{"compound": "bismuth scandium sulfide BiScS3", "space_group": "P2_1/m", "system": "lattice parameters set to BiInS3 values", "method": "r²SCAN", "computed smallest direct gap [eV]": 1.964}
{"compound": "Y2GeO5", "space_group": "Cmc2_1", "system": "ε_biax = +1% in the (001) plane", "method": "SCAN0", "computed smallest direct gap [eV]": 4.880}
{"compound": "B4PAs2Sb", "space_group": "R3m", "system": "ε_biax = -0.5% in the (11-20) plane", "method": "r2SCANh", "computed smallest direct gap [eV]": 2.426, "energy relative to the unstrained cell [meV/atom]": 0.801, "mean in-plane stress, positive in tension [GPa]": -1.828}
{"compound": "epsilon-InSe", "space_group": "P-6m2", "system": "+2.4% strain along the [0001] axis, no transverse cell relaxation", "method": "HSE06+D3", "computed smallest direct gap [eV]": 1.365, "expt.": "unstrained InSe (P-6m2): band gap = 1.31 eV (4 K, near-band-edge photoluminescence peak)"}
{"compound": "ordered Mg0.6Zn0.4O", "space_group": "C2/m", "method": "DSH", "computed smallest direct gap [eV]": 6.442}
{"compound": "cesium sodium lithium fluoride Cs2Na3LiF6", "space_group": "C2", "method": "DD-r2SCANH", "computed smallest direct gap [eV]": 11.53}
{"compound": "ZrGeO4", "space_group": "I4_1md", "method": "GW (G0W0 from HSE06)", "computed smallest direct gap [eV]": 4.495}
{"compound": "BeZn4Se2Te3", "space_group": "Cm", "system": "at 2 GPa", "method": "evGW0@r2SCAN", "computed smallest direct gap [eV]": 2.752}
{"compound": "Pb4SeTe3", "space_group": "P4/mmm", "method": "HISS", "computed smallest direct gap [eV]": 0.821}
{"compound": "ordered Mg0.5Cd0.5O", "space_group": "Pmmn", "method": "HSE06", "computed smallest direct gap [eV]": 3.095, "hole mass (harmonic mean over directions) [m_e]": 1.194}
{"compound": "BaCO3", "space_group": "R3m", "system": "ε_biax = +0.5% in the (0001) plane", "method": "PBEsol", "computed smallest direct gap [eV]": 4.711}
{"compound": "zirconium sulfide ZrS2", "space_group": "P6_3mc", "system": "ε_[0001] = +1.2%, uniaxial", "method": "HSE06+D3", "computed smallest direct gap [eV]": 2.576, "energy relative to the unstrained cell [meV/atom]": 0.086, "uniaxial stress, positive in tension [GPa]": 0.230}
{"compound": "In3Ga2P4As", "space_group": "Imm2", "system": "-1.5% biaxial strain in the (001) plane", "method": "r2SCAN+rVV10", "computed smallest direct gap [eV]": 1.051}
{"compound": "InGa3P3As", "space_group": "R3m", "method": "LDA", "computed smallest direct gap [eV]": 0.626}
{"compound": "cesium rubidium gold arsenide CsRb2Au3As2", "space_group": "R-3m", "method": "GW (G0W0 from r2SCAN)", "computed smallest direct gap [eV]": 1.905}
{"compound": "hafnium tantalum tungsten oxide HfTa2WO10", "space_group": "P4mm", "method": "mBEEF", "computed smallest direct gap [eV]": 2.116}